Computed values

[DFT (LDA)] InBNP (space group Cm), (010) surface, 7.5 Å film: conduction band minimum below the vacuum level = 4.34 eV
[DFT (r2SCAN)] LaSbO4 (space group C2/c), (001) surface, 8.2 Å film: conduction band minimum below the vacuum level = 3.28 eV
[hybrid DFT (HSE06)] (001) ZrIn2 surface (space group No. 141), 6.8 Å thick layer: calculated energy band gap = 0.00 eV
[DFT (r2SCAN)] Cs2TaBr6 (space group No. 225), neutral Ta-site vacancy, 36-atom host supercell: density of states N(E) averaged over approximately EF ± 0.4 eV = 0.572 states/eV per atom
[hybrid DFT (HSE06)] Mg6RhAg (space group No. 12), Mg-site Zn (13-fold site), 1 out of 24: energy of substitution = 0.15 eV
[hybrid DFT (HSE06)] CuMn2Ge2 (space group No. 13): density of states N(E) averaged over approximately EF ± 0.4 eV = 0.294 states/eV per atom, spin polarisation of the electronic states near the Fermi level = -4.39 %, largest local magnetic moment (spin contribution) = 3.362 μ_B
[DFT (r2SCAN)] LiBa2RuO6 (space group No. 225): formation energy = -2.09 eV/atom
[DFT (r2SCAN)] Zr4NiCu (space group P4/mcc), (101) surface, 8.0 Å film: mean nearest-neighbor separation = 2.636 angstrom, height difference between the highest and lowest nuclei in the film = 6.620 angstrom, closest atom–atom distance = 2.504 angstrom
[DFT (r2SCAN)] CoPt2Al (space group P4/mmm), neutral Co vacancy, 32-atom cell, from the pure elements (remark: doubtful: it includes the strain energy of another functional's geometry): defect formation energy = 0.41 eV
[HSE03] ZnV2O4 (space group No. 160) (remark: doubtful): calculated largest gap near EF = 2.115 eV, calculated occupied-unoccupied gap = 2.115 eV, largest local magnetic moment (spin contribution) = 1.838 μ_B; vs observed: ZnV2O4 (Fd-3m): ordered moment 0.8 μB (for V)
[rVV10] Cu2ZnSnO4 (space group Pmm2), Al substituting for Zn, 1 in 4: largest local magnetic moment (spin contribution) = 0.535 μ_B
[DFT-PBEsol] ordered Ga0.625Al0.375As0.5Sb0.5 (space group No. 8): B0 = 60 GPa
[PET-OMAD-S (machine-learned potential)] Bi7Sb (space group No. 160): formation energy = 0.00 eV/atom
[rVV10] CaGe2As2 (space group R-3m) (remark: without LO-TO splitting): highest optical phonon frequency at Γ = 216 cm-1
[HISS] (100) SrAg3Ga surface (space group No. 107), 9.4 Å thick layer: work function φ = 3.61 eV
[DFT (r2SCAN)] Hf2ZrIrAu2Al3 (space group No. 38), neutral Zr-site vacancy, 36-atom host supercell: average outward movement of the atoms coordinating the defect site = -0.023 angstrom, largest host-atom relaxation distance = 0.100 angstrom
[DFT-PBEsol] Sn2SbSe4 (space group No. 43): density of states N(E) averaged over approximately EF ± 0.4 eV = 0.316 states/eV per atom
[DFT-PBEsol] (110) MgLa2Al surface (space group No. 225), 10.8 Å thick layer: density of states N(E) averaged over approximately EF ± 0.2 eV = 0.868 states/eV per atom
[DFT (r2SCAN)] AuAg3 (space group I4/mmm), neutral Ag vacancy (site 1 of 2), 32-atom cell, Au-rich: defect formation energy = 0.80 eV
[optPBE-vdW] Nb3Ru4Ga (space group R-3m), neutral Nb vacancy (14-fold site), 32-atom cell, from the pure elements (remark: doubtful: it includes the strain energy of another functional's geometry): defect formation energy = 0.86 eV
[DFT-PBEsol] (010) KAuSe surface (space group No. 63), 12.2 Å thick layer: conduction band minimum below the vacuum level = 2.52 eV
[r²SCAN+D3(BJ)] WVS3Se (space group No. 156), S-site P (site 1 of 6), 1 out of 18: lattice parameter a = 3.212 angstrom, lattice constant c = 24.54 angstrom, average nearest-neighbor distance at the 3-coordinate dopant site = 2.399 angstrom, per-atom volume change ΔV/V0 = -0.233 %
[DFT (r2SCAN)] PtAu2Zn (space group P4mm): formation energy = -0.24 eV/atom
[SevenNet-0 (machine-learned potential)] theta-Al2O3 (space group No. 12): mean atomic volume = 9.6 Å³ per atom; vs observed: volume 9.37 Å³/atom (diffraction)
[SevenNet-0 (machine-learned potential)] Ti6Fe4AlIn (space group I4/mmm): shear modulus (VRH average) = 23.10 GPa, isotropic Young's modulus in the Voigt–Reuss–Hill (VRH) scheme = 64.97 GPa, maximum zone-centre phonon frequency ω_max of the modelled cell = 274.4 cm-1, alloy formation enthalpy from the P4/mmm parent compounds Ti3Fe2Al and Ti3Fe2In = 17.06 meV per atom, νH = 0.406, polycrystalline longitudinal elastic wave velocity vl = 4.910 km/s
[optB88-vdW] Sr2PtAl (space group R3m): density of states N(E) averaged over approximately EF ± 0.2 eV = 0.796 states/eV per atom, average electron speed at the Fermi level = 4.267 10⁵ m/s
[rVV10] VNi2Te3 (space group P21/m), neutral Te-on-Ni antisite (8-fold site), 24-atom cell: density of states N(E) averaged over approximately EF ± 0.4 eV = 0.669 states/eV per atom
[SevenNet-0 (machine-learned potential)] Fe3Pd2Pt2Ni2 (space group No. 8) (remark: doubtful: it relaxed to a cell whose proportions differ from the given one's by over 8%): formation energy = -0.12 eV/atom
[DFT (r2SCAN)] LaPdAg2In4 (space group No. 166), neutral Pd-site vacancy, pure-element reservoirs, 32-atom supercell: defect formation energy = 1.13 eV
[DFT (r2SCAN)] Nb4B2SnAs (space group P-6m2), Mo substituting for Nb (site 1 of 2), 1 in 16: lattice parameter a = 3.344 angstrom, lattice constant c = 12.89 angstrom, average nearest-neighbor distance at the 3-coordinate dopant site = 2.246 angstrom, per-atom volume change ΔV/V0 = -0.530 %
[DFT-PBEsol] (100) ordered Ga0.5Al0.5Sb surface (space group No. 31), 13.0 Å thick layer: calculated energy band gap = 0.79 eV
[hybrid DFT (HSE06)] Mg5LaAg4 (space group No. 123) (remark: doubtful: it includes the strain energy of another functional's geometry): formation energy = -0.20 eV/atom